Compound	Space group	System	Method	Remark	Magnetic moment [μ_B/atom]	experiment
Cr3FeSi4	R3, #146	(0001) in-plane biaxial strain of +3.6%	RPBE	-	0.40	-
MnCoAgSn	F-43m, #216	uniaxially strained by +1.6% along [111], zero transverse strain	DFT-LDA	-	0.98	-
MnBi2Te4	R-3m	-4.5% uniaxial strain along [11-20], other dimensions held	DFT-LDA	-	0.71	-
bcc elemental iron	-	-	DFT (PBE)	-	2.23	saturation moment per atom 2.22 μB (magnetization)
VN	Fm-3m	on the lattice of NbN	PBEsol+SOC	-	0.32	-
ZrCrN2	P4/mmm, #123	-	DFT (PBE)	-	0.74	-
MnFeCo2Ni4	Pmm2, #25	(010) in-plane biaxial strain of -0.5%	DFT (PBE)	-	1.44	-
olivine lithium manganese(II) phosphate	-	uniaxially strained by +1.5% along [001]	r2SCAN meta-GGA	not the ground state	0.71	-
ScVAs2	R-3m, #166	biaxially strained by +1.6% in the (0001) plane, cell otherwise fixed	DFT (PBEsol)	-	0.42	-
Fe5Ni	Cmmm, #65	-	DFT (PBE)	-	2.25	-
Mn4Se3Te	Pmm2, #25	-	r2SCANh	-	0.00	-
BeVCrO4	P2_1/c, #14	-	r2SCAN meta-GGA	-	0.00	-
Mn3SnN	P-4m2	-	DFT (PBEsol)	-	0.00	Mn3SnN (perovskite, Pm-3m): saturation moment per atom 0.396 μB (ferromagnetic, per Mn atom)
NaLiNi2O4	C2/m, #12	(001) in-plane biaxial strain of +1%	DFT (PBE)	-	0.25	-
La2ScFeO6	R-3, #148	-	PBEsol+U	-	0.50	-
FeSi (iron monosilicide)	P6_3/mmc, #194	hexagonal wurtzite as starting point	TPSS	-	0.83	FeSi (phase not stated): saturation moment per atom 0.1 μB (5 K, disordered alloy, per Fe atom, magnetisation measurements)